Calculations on Mg20Sb13 (space group C2/m) with r2SCAN+rVV10 yield a formation energy of -0.38 eV/atom. With DFT-r2SCAN, we obtain for the (100) surface of Sc5Se6S2 (space group P21) a work function of 5.81 eV. With DFT-r2SCAN, we obtain for Ba6NiGe14Si9O54 (space group No. 143) a formation energy of -2.42 eV/atom. With DFT-PBEsol, we obtain for HfAl2Ge (space group No. 139) a bulk modulus of 116 GPa. Calculations on the (11-20) facet of Be4Si3BC3N (space group No. 156) with DFT-r2SCAN yield a surface energy of 2.34 J/m2. Calculations on W3ReSi8 (space group No. 65) with DFT-r2SCAN yield a bulk modulus of 237 GPa. Calculations on Cd2V2O7 (space group C2/m) with DFT-HSE06 yield a theoretical band gap of 3.95 eV. With DFT-r2SCAN, we obtain for Hf19Os25Ga11 (space group No. 42) a density of 16.66 g/cm³, an energy above competing phases of 3 meV/atom, a cohesive energy of 7.07 eV/atom and a states at Fermi level of 0.06 per eV per atom. Calculations on Zr2GaSi3 (space group No. 38) with DFT-r2SCAN yield a theoretical band gap of 0.00 eV. Calculations on BeGeTeO6 (space group P42nm) with r2SCAN+rVV10 yield an electron effective mass of 0.37 m_e. With r2SCAN+rVV10, we obtain for sodium tetrasulfide (NaS2) (space group No. 13) a magnetic moment of 0.00 μB/atom. Calculations on Na2Pt2B (space group No. 127) with DFT-r2SCAN yield a magnetic moment of 0.00 μB/atom. Calculations on Mg12Zn3ReTe16 (space group No. 217) with r2SCAN+rVV10 yield a density of 4.37 g/cm³, an energy above competing phases of 132 meV/atom and a cohesive energy of 3.09 eV/atom. With r2SCAN+rVV10, we obtain for Cd17Te2 (space group No. 150) a formation energy of -0.04 eV/atom. With DFT-HSE06, we obtain for NaBi3Se5 (space group No. 12) a theoretical least direct gap of 1.35 eV. Experimentally, MgO (Fm-3m) has a volume of 9.34 Å³/atom (diffraction). With r2SCAN+U, we obtain for NiAs-type MgO (space group P63/mmc) a volume of 9.4 Å³/atom.